Calculated properties

Formula; Space group; System; Method; Remark; Result; experiment
Ba3GeS5; Pnma, #62; on the r2SCAN+rVV10 structure; B3LYP; -; theoretical band gap E_g 3.49 eV; band gap = 3.0 eV (orthorhombic, single crystal)
FeTbO3; Pnma, #62; -; r²SCAN+U; -; average volume per atom 11.3 Å^3/atom; volume = 11.39 Å³/atom (diffraction)
CoZr2; I4/mcm, #140; -; PBE+D3; -; "unit-cell parameter a 6.271 Å; unit-cell parameter c 5.396 Å"; a = 6.36, c = 5.509 Å (polycrystal, powder XRD)
CsCl-type TlBr; Pm-3m; -; r²SCANh; without LO-TO splitting; highest-frequency Γ mode without LO–TO splitting 33 cm⁻¹; zone-centre TO phonon = 43 cm⁻¹ (infrared reflectivity oscillator fit)